First-principles data

SrPd3B in Pm-3m, #221 (no spin) was studied in r2SCAN, where its V/N equals 16.6 Å3/atom. In experiments on Ag5Pb2O6 (P-31m), the volume is 15.13 Å³/atom (diffraction). Ag5Pb2O6 in P-31m, #162 was studied in PBEsol, where its V/N equals 15.0 Å3/atom.